DFT results

Calculations on PH4Br [No. 129] with r2SCAN+rVV10 yield a shear modulus of 12 GPa and a Young's modulus of 30 GPa.
Calculations on Bi2Sn2Se5 (bismuth tin selenide) [No. 164] with DFT (r2SCAN) yield a volume of 29.0 Å³/atom.
Calculations on Mg2Ca9Si2Te7 [No. 139] (temperature: 300) with DFT (r2SCAN) yield a mean lattice thermal conductivity with one isotope of each element at 300 K by the Boltzmann equation in r2SCAN of 3.77 W/(m K), a share of the heat-carrying phonons' scattering that is by four-phonon collisions at 300 K by the Boltzmann equation in r2SCAN of 13.2 % and a free path beyond which half of the heat is carried at 300 K by the Boltzmann equation in r2SCAN of 22.7 nm.
Calculations on pyrochlore Ti2Lu2O7 [No. 227] with hybrid DFT (HSE06) yield a calculated least direct gap of 4.36 eV.
With r2SCAN+U, we obtain for Mg8Ni3Mn2O13 (magnesium nickel manganese oxide) [No. 8] an energy of formation of -2.46 eV/atom.
Calculations on BaLa2NbN4F [I4/mcm] with a learned potential, on a structure that the potential relaxed and DFT didn't yield a volume by a learned potential, on a structure that it relaxed and DFT didn't of 16.41 Å³ per atom, a formation energy by a learned potential, on a structure that it relaxed and DFT didn't of -1.791 eV per atom and an energy above rivals by a learned potential, on a structure that it relaxed and DFT didn't of 39 meV per atom.
With r2SCAN+rVV10, we obtain for HfOSe [P213] a density of 9.38 g/cm³, an energy above competing phases of 46 meV/atom and a cohesive energy of 6.74 eV/atom.
With DFT (r2SCAN), we obtain for HfSi2O6 [C2/c] an energy of formation of -3.26 eV/atom.
With DFT (r2SCAN), we obtain for the (0001) surface plane of 2H-TaNaS2 an ionization energy of 2.04 eV.
Calculations on Tm11S14 (thulium sulfide) [No. 12] with DFT (r2SCAN) yield an energy of formation of -2.33 eV/atom.
With DFT (r2SCAN), we obtain for the (106) surface plane of In16O17 (indium oxide) [No. 38] a surface energy of 0.67 J/m2.
With HSE06, intrinsic part, bands filled at 300 K, we obtain for PbAuCu2PdY [No. 8] a spin Hall conductivity in HSE06 of 33 ħ/e S/cm and a spin Hall conductivity in HSE06 with the spin along its own flow of 35 ħ/e S/cm.
Calculations on cubic perovskite HfSrO3 with PBE0 (remark: without LO-TO splitting) yield a top optical phonon of 591 cm-1.
Calculations on La2Ti3O9 (lanthanum titanium oxide) [No. 11] with r2SCANh yield a calculated band gap of 3.54 eV.
With DFT (r2SCAN), we obtain for PbPt6O8 (lead platinum oxide) [No. 200] a density of 13.20 g/cm³, an energy above competing phases of 67 meV/atom, a cohesive energy of 4.58 eV/atom and a states at Fermi level of 0.37 per eV per atom.
With DFT (r2SCAN), we obtain for KSbP2S6 [No. 4] a volume of 25.7 Å³/atom. In experiments on KSbP2S6 (P21), the volume is 24.63 Å³/atom (293 K, diffraction).
Calculations on La3Ni intermetallic [No. 62] with DFT (PBEsol) yield a density of 7.00 g/cm³, an energy above competing phases of 7 meV/atom and a states at Fermi level of 1.07 per eV per atom.
With DFT (r2SCAN), we obtain for Sn3Mn10Ca4K6Sb7 [No. 99] a volume of 27.6 Å³/atom.
With DFT (r2SCAN), we obtain for HeSi [Fd-3m] a density of 2.16 g/cm³ and a cohesive energy of 1.83 eV/atom.
With DFT (r2SCAN), we obtain for Ca2Zn17 intermetallic [No. 166] a volume of 15.8 Å³/atom.
Calculations on rock-salt SnP [No. 225] with DFT (r2SCAN) yield a density of 5.81 g/cm³, an energy above competing phases of 56 meV/atom, a cohesive energy of 3.32 eV/atom and a states at Fermi level of 0.30 per eV per atom. Experimentally, it has a density of 5.86 g/cm³ (NaCl type, high-pressure phase quenched to ambient, powder X-ray diffraction).
Calculations on Mo2O6·H2O [Cm] with DFT (r2SCAN) yield a net moment of 0.00 μB/atom.
With DFT (r2SCAN), we obtain for TaW2 [P-3m1] a calculated band gap of 0.00 eV.
With DFT (r2SCAN), we obtain for MgAl2TiN4 [Pc] a shear modulus of 89.1 GPa and a Young's modulus of 229 GPa.
With rev-vdW-DF2, we obtain for Ca11Bi2O11 [I4/mmm] a density of 4.61 g/cm³, an energy above competing phases of 104 meV/atom and a states at Fermi level of 0.10 per eV per atom.
Calculations on AlZr2C MAX phase (element: Al) with r2SCAN, harmonic yield a root-mean-square displacement of Al along one axis at 298 K by r2SCAN of 0.123 Å.
With DFT (r2SCAN), we obtain for LaScSe3 [Pnma] a mean linear thermal expansion at 300 K in the full quasi-harmonic approximation by r2SCAN of 12.1 10⁻⁶/K and a share of the positive part of the expansion at 300 K that modes with a negative Grüneisen parameter cancel, by r2SCAN of 1 %.
With DFT (PBEsol), we obtain for SiO2 [No. 9] a volume of 15.3 Å³/atom. When it is measured, the volume is 14.74 Å³/atom (diffraction).
Calculations on LiCa2NiN2 (lithium calcium nickel nitride) [No. 115] with DFT (r2SCAN) (remark: the magnetic order is undecided) yield a largest atomic moment of 0.73 μB, a magnetisation of 0.13 T, a size of the spin polarisation at Fermi level of 73 % and a lead of parallel spins over the best other order of 0.0 meV per magnetic atom.
With DFT (r2SCAN), we obtain for Zn3CoS4 (zinc cobalt sulfide) [No. 215] (temperature: 300) a share of the heat-carrying phonons' scattering that is by four-phonon collisions at 300 K by the Boltzmann equation in r2SCAN of 22.1 % and a free path beyond which half of the heat is carried at 300 K by the Boltzmann equation in r2SCAN of 432.8 nm.
With r2SCAN+U, we obtain for Cu3In2CrO6 (copper indium chromium oxide) [No. 193] a largest atomic moment of 2.49 μB, a magnetisation of 0.00 T and a lead of parallel spins over the best other order of -3 meV per magnetic atom.
With HSEsol, we obtain for MgNaBSe3 [No. 62] a calculated band gap of 2.87 eV.